Calculated properties

With DFT (LDA), we obtain for Fe2Co2N [P4/mmm] (+1.6% equibiaxial strain in (001)) a magnetic moment per atom of 1.5 μ_B/atom.
Calculations on VSnS4 [P3m1] with LDA (VWN) yield a magnetic moment per atom of 0.2 μ_B/atom.
Calculations on CaTiCo10 [P6/mmm] (-4.5% equibiaxial strain in (0001)) with DFT-PBE (remark: doubtful) yield a magnetic moment per atom of 1.1 μ_B/atom.
Calculations on L21 Co2VSi with DFT (r2SCAN) yield a magnetic moment per atom of 0.8 μ_B/atom.
Calculations on NiMn2Se4 [Fd-3m] with DFT (LDA) yield a magnetic moment per atom of 0.8 μ_B/atom.
With PW91, we obtain for MnWF6 [R-3] ((0001) biaxial strain, ε∥ = +1.6%, ε⊥ = 0) a magnetic moment per atom of 0.4 μ_B/atom.
Calculations on fcc Co with DFT (LDA) yield a magnetic moment per atom of 1.6 μ_B/atom. Measurements on it find a saturation moment per atom of 1.7 μB (fcc, approximate value).
Calculations on MgTiCrO5 [P-1] with PBE+U yield a magnetic moment per atom of 0.2 μ_B/atom.
With PBE+U, we obtain for Ca3NiO4F [I4/mcm] a magnetic moment per atom of 0.0 μ_B/atom.
Calculations on CuMnO2 [P-1] (P = 2.5 GPa) with hybrid DFT (HSE06) yield a magnetic moment per atom of 0.0 μ_B/atom.
Calculations on VPtTe4 [P2/m] with DFT (LDA) yield a magnetic moment per atom of 0.3 μ_B/atom.
With DFT-PBEsol, we obtain for TiV2NbO8 [Cmmm] a magnetic moment per atom of 0.2 μ_B/atom.
Calculations on CoCu [P-6m2] with PW91 yield a magnetic moment per atom of 0.8 μ_B/atom.
With optB88-vdW, we obtain for Li2NiAlO4 [C2/m] a magnetic moment per atom of 0.1 μ_B/atom.
With DFT-PBE, we obtain for Pb2NbTiO6 [P4/mmm] (uniaxial ε_[110] = +3%, ε⊥ = 0) a magnetic moment per atom of 0.0 μ_B/atom.
With PBE+U, we obtain for Sr2VFeO5 [Fmm2] a magnetic moment per atom of 0.0 μ_B/atom.
Calculations on BaSrVO4 [Pna21] with PBE+U yield a magnetic moment per atom of 0.1 μ_B/atom.
Calculations on Sb2TiAlO6 [Pmm2] (P = 2.5 GPa) with DFT-PBEsol yield a magnetic moment per atom of 0.1 μ_B/atom.
With LDA+U, we obtain for Sr2CrSnO6 [Fm-3m] (remark: doubtful: the smearing may have much effect on the result) a magnetic moment per atom of 0.2 μ_B/atom.
Calculations on FeCoNi2 [Cmmm] (constrained to the FeCoPt2 lattice) with DFT-PBE yield a magnetic moment per atom of 1.5 μ_B/atom.
With DFT-PBE, we obtain for NbMo2CrN4 [P2/m] a magnetic moment per atom of 0.1 μ_B/atom.
Calculations on Sr2TiMoS6 [I4/m] with PW91 yield a magnetic moment per atom of 0.1 μ_B/atom.
Calculations on Ti2NbVO8 [Pmmm] with DFT (r2SCAN) yield a magnetic moment per atom of 0.1 μ_B/atom.
Calculations on NbMnB4 [Pmmm] (uniaxial ε_[010] = +3%, ε⊥ = 0) with DFT-PBEsol yield a magnetic moment per atom of 0.0 μ_B/atom.
Calculations on CsKCrF6 [F-43m] with DFT-PBE yield a magnetic moment per atom of 0.2 μ_B/atom.
Calculations on Na2La2Cr3O10 [Immm] with DFT (r2SCAN) yield a magnetic moment per atom of 0.4 μ_B/atom.
Calculations on Ba2YNi4O8 [Cmmm] with DFT-PBE yield a magnetic moment per atom of 0.1 μ_B/atom.
Calculations on Lu3Mn2Pb2Ge [Cmcm] with DFT-PBE yield a magnetic moment per atom of 0.0 μ_B/atom.
Calculations on SnCoGe [Pbca] with DFT-PBE yield a magnetic moment per atom of 0.0 μ_B/atom.
Calculations on WRuO4 [P-6m2] with PBE+D3(BJ) yield a magnetic moment per atom of 0.1 μ_B/atom.
Calculations on Cd3MnTe4 [Pmm2] with DFT-PBE yield a magnetic moment per atom of 0.0 μ_B/atom.
With DFT-PBE, we obtain for olivine LiFePO4 (remark: not the ground state) a magnetic moment per atom of 0.6 μ_B/atom. In the lab, it shows a saturation moment per atom of 0.6286 μB (orthorhombic olivine, single crystal, in a saturating field, 5 K, pulsed-field magnetization).